Simulation summary

Ga2AlP3 (I-4m2)
functional: PET-OMAD-S+D3(BJ) (machine-learned potential)
V/N: 20 Å3/atom

monoclinic La2 Lu1 O6 Y1 (Pm)
functional: SevenNet-l3i5+D3(BJ) (machine-learned potential)
V/N: 15 Å3/atom

trigonal Co2 Cu1 (P-3m1)
functional: MACE-MPA-0 (machine-learned potential)
V/N: 11 Å3/atom

rhombohedral Mg1 N2 Ru1 (R3m)
functional: SevenNet-l3i5 (machine-learned potential)
V/N: 13 Å3/atom

Sn4As3 (R-3m)
functional: PET-OMat-S (machine-learned potential)
V/N: 26 Å3/atom
experiment: volume = 24.76 Å³/atom (diffraction)

cubic Ag2 Al1 Sc1 (Fm-3m)
functional: DFT-PBEsol
V/N: 17 Å3/atom
experiment: volume = 17.68 Å³/atom (diffraction)

A-type scandium oxide
functional: PET-MAD-S 1.6+D3(BJ) (machine-learned potential)
V/N: 11 Å3/atom
experiment: Sc2O3 (Ia-3): volume = 11.80 Å³/atom (diffraction)

tetragonal ordered Al0.25In0.5Ga0.25P (P-42m)
functional: GFN1-xTB (tight binding)
V/N: 24 Å3/atom

tetragonal ordered InAs0.75Sb0.25 (I-42m)
functional: DFT-PBEsol
V/N: 30 Å3/atom

hexagonal Mo1 Pb2 (P6422)
functional: MACE-MPA-0 (machine-learned potential)
V/N: 23 Å3/atom

InAl4As3Sb2 (Cm)
functional: DFT-PBEsol
V/N: 26 Å3/atom

LiOsO3 (R-3c)
functional: DFT-PBEsol
V/N: 10 Å3/atom

monoclinic O5 Sb1 Ta1 (Pm)
functional: DFT-PBEsol
V/N: 14 Å3/atom

rhombohedral ordered Ga0.4Al0.6As0.2Sb0.8 (R3m)
functional: MACE-MPA-0 (machine-learned potential)
V/N: 28 Å3/atom

monoclinic Hf1 Se4 Sn1 (C2/m)
functional: PBE+D3(BJ)
V/N: 25 Å3/atom

monoclinic ordered Ta0.5Nb0.5P (Pc)
functional: MACE-MPA-0 (machine-learned potential)
V/N: 15 Å3/atom

In3Ga3SbP5 (P31m)
functional: DFT-PBEsol
V/N: 24 Å3/atom

orthorhombic Co2 Mn1 Ni2 W3 (Fmm2)
functional: DFT (LDA)
V/N: 12 Å3/atom

orthorhombic Al1 Hf2 Zr1 (Pmm2)
functional: PET-OMat-S (machine-learned potential)
V/N: 21 Å3/atom

monoclinic arsenic trisulfide (P21/c)
functional: PBE+D3(BJ)
V/N: 22 Å3/atom
experiment: volume = 23.14 Å³/atom (diffraction)

tetragonal Co1 Ni1 Si4 (I41/amd)
functional: MACE-MPA-0 (machine-learned potential)
V/N: 13 Å3/atom

orthorhombic ordered Sn0.5Si0.25Ge0.25O2 (Cmmm)
functional: MACE-MPA-0 (machine-learned potential)
V/N: 11 Å3/atom

Ti3VO8 (Cm)
functional: DFT-PBE
V/N: 12 Å3/atom

rhombohedral Al1 Mg1 (R-3m)
functional: DFT-r2SCAN
V/N: 19 Å3/atom

Hf3Ti (Imm2)
functional: DFT-PBE
V/N: 21 Å3/atom

rhombohedral ordered Al0.5In1.5O3 (R3)
functional: DFT-PBE
V/N: 12 Å3/atom

orthorhombic ordered K0.5Na0.5LiTe (Pmma)
functional: SevenNet-l3i5 (machine-learned potential)
V/N: 28 Å3/atom

InGaAlSb3 (Cm)
functional: DFT-PBEsol
V/N: 31 Å3/atom

monoclinic ordered Mg0.5Cd0.5O (Pm)
functional: BLYP
V/N: 15 Å3/atom

alpha-cesium lead chloride
functional: MACE-MPA-0 (machine-learned potential)
V/N: 38 Å3/atom
experiment: volume = 35.22 Å³/atom (diffraction)

orthorhombic ordered Sc0.75In0.25N (Pmmm)
functional: DFT (LDA)
V/N: 11 Å3/atom

orthorhombic B2 Nb1 Ti1 (Pmn21)
functional: DFT-PBE
V/N: 11 Å3/atom